First-principles data

CsNaMg2AsP (Imm2) was studied in LDA, where its enthalpy of mixing ΔH_mix from the P4mm end members CsNaMg2P2 and CsNaMg2As2 equals 1.383 meV/atom.
Within r²SCAN, tetragonal tungsten phosphide (I4_1md, no. 109) is found to have a ρ(300 K) of 27.3 micro-ohm cm. In the lab, WP (orthorhombic MnP-type (B31), Pnma) shows a resistivity of 40 μΩ cm (single crystal, 295 K, four-probe resistivity).